First-principles data

β-HgS in #216 / HSE06 / calculated Eg: 0.5 eV; vs observed: HgS (F-43m): optical gap 0.54 eV (film, absorption edge from transmission and reflection)
Cr2Co in #227 / PET-OMat-S (machine-learned potential) / lowest zone-centre optic mode frequency (negative when imaginary): 127.9 cm-1
Sc2RuPt in #123 / r2SCAN / density of states within about 0.2 eV of the Fermi energy: 0.233 states/eV per atom / G_VRH: 70.62 GPa / Hill Young's modulus EH: 184.0 GPa / single-crystal elastic constant C11: 261.5 GPa / single-crystal elastic constant C12: 108.1 GPa / single-crystal elastic constant C13: 96.90 GPa
In3GaN4 in #121 / HSE06 / calculated minimum direct band gap: 0.925 eV
K2Cd2STe2 in #12 / PBEsol / orientationally averaged electronic relative permittivity εr,∞: 5.979 / long-wavelength index of refraction (isotropic average): 2.445
α-Co in #194, +1.5% shear strain between [1-100] and [0001] / HSE06 (remark: doubtful: it relaxed to a cell whose proportions differ from the given one's by over 8%) / net spin moment: 2.1 μB/atom; vs observed: unstrained Co (hexagonal, P63/mmc): saturation moment per atom 1.715 μB (near 0 K)
Ti2VAl2 in #38 / PBEsol / volume per atom: 15 A^3/atom
ZrTiSe4 in #10, +3% biaxial strain in the (100) plane / rVV10 / a-axis length: 5.986 Å / b-axis lattice constant: 3.819 Å / c-axis length: 6.618 Å / crystal density: 4.995 g/cc / average distance from each atom to its closest neighbor: 2.648 Å / minimum distance from Zr to its nearest neighbors: 2.727 Å
IrO2 in P42/mnm, +3% uniaxial strain along [001] / PBEsol / ρab (phonon-limited, 300 K): 7.191 micro-ohm cm / phonon-induced electrical resistivity in the c direction at 300 K: 10.89 micro-ohm cm / electron-phonon coupling constant λ: 0.152 / conduction-electron mean free path at 300 K: 16.25 nm; vs observed: unstrained IrO2 (rutile, P42/mnm): resistivity 28 μΩ cm (single crystal, in the basal plane, 300 K, resistivity), resistivity 49 μΩ cm (single crystal, along c, 300 K, resistivity)
AgInSe2 in #166, +1.5% uniaxial strain along [1-100], other dimensions held / PET-OMAD-S (machine-learned potential) / strain-induced change in total energy: 1.559 meV/atom / uniaxial stress (tension positive): 1.509 GPa
TaVIr2O8 in Immm, +0.5% biaxial strain in the (001) plane / PBEsol / density of states within about 0.4 eV of the Fermi energy: 0.400 states/eV per atom / spin polarisation near the Fermi level: 29.82 % / maximum site-projected spin moment: 0.876 Bohr magnetons / strain-induced change in total energy: 1.148 meV/atom / average of the two in-plane principal stresses (tension taken as positive): 3.329 GPa
Sr3CaO4 in Pm-3m, +0.5% uniaxial strain along [001] / LAK / calculated minimum direct band gap: 3.870 eV
SnGeSTe in #160 / GW (G0W0 from HSE06) (remark: doubtful: the gap is so narrow that the bands may be crossed or inverted) / calculated Eg: 0.1 eV
Y3Fe2Zn in #123 / HSE06 (remark: doubtful) / volume per atom: 23 A^3/atom
SrLi2Al3 in #191 / r2SCAN / volume per atom: 20 A^3/atom
Be2Zn3SSe4 in R3m / r2SCAN0 / volume per atom: 20 A^3/atom
SrZn3Al in #107 / optB88-vdW / volume per atom: 21 A^3/atom
Cu2ScAlO4 in #166, 1 + 1 superlattice / r2SCAN / Tr(κL)/3 at 300 K: 18.10 W/mK / 300 K lattice thermal conductivity (LTC) transverse to the c axis: 15.52 W/mK / lattice thermal conductivity κL along c at 300 K: 23.26 W/mK / average κL at 300 K (isotopically pure): 18.35 W/mK
Au4Zn3 in #139 / PBEsol / lowest zone-centre optic mode frequency (negative when imaginary): 41.90 cm-1
MnInCd in #47 / r2SCAN / density of states within about 0.4 eV of the Fermi energy: 0.463 states/eV per atom / highest zone-center phonon frequency of the computed cell: 219.7 cm-1 / maximum site-projected spin moment: 3.910 Bohr magnetons
B3P2Sb in #156, +1.5% biaxial strain in the (0001) plane / PBEsol / strain-induced change in total energy: 6.531 meV/atom / average of the two in-plane principal stresses (tension taken as positive): 5.031 GPa
LaScMo10 in I4/mmm / optB88-vdW (remark: doubtful: it includes the strain energy of another functional's geometry) / ΔHf: 0.1 eV atom⁻¹
Sr2PtPd in #225 / PBEsol / Poisson's ratio from the Hill-averaged bulk and shear moduli: 0.314 / speed of sound (longitudinal, polycrystalline): 3.321 km s⁻¹ / speed of sound (shear waves, polycrystal): 1.730 km s⁻¹ / ΘD (elastic): 199.9 K
LuSbBr6 in C2 / r2SCAN+D3(BJ) / ΔHf: -1.6 eV atom⁻¹